We ran r²SCAN on Ti2Ge (No. 194) and found that its formation enthalpy is -0.6 eV atom⁻¹.
When ZnCd6Se7 (No. 160) is calculated with HSE, the computed smallest direct gap is 1.511 eV.
We ran TASK on TlAgGeBr6 (No. 149) and found that its effective mass of electrons is 1.24 m0.
We ran PET-OMat-S (machine-learned potential) on Ru3Ti2P2 (No. 160) and found that its volume is 14 Å3/atom.
We ran HSE03 on La2Ir2Ag (Immm) and found that its computed electronic band gap is 0.0 eV.
When PtLaGe3 (No. 107) (-1.5% uniaxial strain along [001]) is calculated with HSE12s, the volume is 20 Å3/atom.
When GaIn3ScN5 (No. 160) is calculated with HSE (remark: without LO-TO splitting), the highest-frequency Γ mode without LO–TO splitting is 701 cm-1.
When Zn2Mg2S3Te (No. 38) is calculated with r²SCAN, the volume is 23 Å3/atom.
When Pb2Sb2O7 (No. 74) is calculated with MACE-MPA-0 (machine-learned potential), the lowest zone-center optical phonon frequency (negative if imaginary) is -40.26 cm-1.
When Pt9Ni2Mn (No. 164) is calculated with MACE-MPA-0 (machine-learned potential), the volume is 15 Å3/atom.
We ran HSE12s on RuWMo4 (No. 123) (on the lattice of Ta4WRu) and found that its density of states N(E) averaged over approximately E_F ± 0.2 eV is 0.717 states/eV per atom.
When Hf2B (No. 160) is calculated with vdW-DF3-opt2, the volume is 16 Å3/atom.
When BeBaAsH (No. 156) is calculated with evGW0@r2SCAN, the computed electronic band gap is 2.4 eV.
When VWTiC3 (No. 156) is calculated with r²SCAN, the volume is 10 Å3/atom.
When FeCaOS (No. 4) is calculated with TASK, the maximum spin magnetic moment on a single atom is 3.526 Bohr magnetons.
When Ga2CdTe4 (No. 111) is calculated with r²SCAN, the volume is 33 Å3/atom. In experiments on Ga2CdTe4 (I-4), the volume is 31.32 Å³/atom (diffraction).
We ran WC on ordered Sr0.8Ba0.2S (No. 139) and found that its volume is 28 Å3/atom.
We ran r2SCAN+SOC on CuNb2Sb3 (P-4m2) and found that its density of states N(E) averaged over approximately E_F ± 0.2 eV is 0.541 states/eV per atom.
When Be4CdS2Se3 (No. 44) (-1.5% uniaxial strain along [010]) is calculated with r²SCAN, the computed smallest direct gap is 2.587 eV.
When Cu10PtCo (No. 12) (at 6 GPa) is calculated with PBEsol+SOC, the net magnetization is 0.1 μ_B/atom.
When WP2 (C2/m) (-1.5% biaxial strain in the (100) plane) is calculated with DFT-LDA, the density of states N(E) averaged over approximately E_F ± 0.2 eV is 0.297 states/eV per atom.
When cubic perovskite FeSrO3 (+4.5% uniaxial strain along [001]) is calculated with r2SCAN+SOC, the net magnetization is 0.8 μ_B/atom. As measured, unstrained FeSrO3 (Pm-3m) has a saturation moment per atom of 0.7 μB (in a saturating field, 4 K, pulsed-field magnetization along [111]).
When AlCuMg (No. 74) is calculated with HSE (remark: without LO-TO splitting), the highest-frequency Γ mode without LO–TO splitting is 434 cm-1.
When Cd2HgS2Se (No. 160) (on the lattice of HgMg2S2Se) is calculated with r²SCAN (remark: without LO-TO splitting), the highest-frequency Γ mode without LO–TO splitting is 309 cm-1.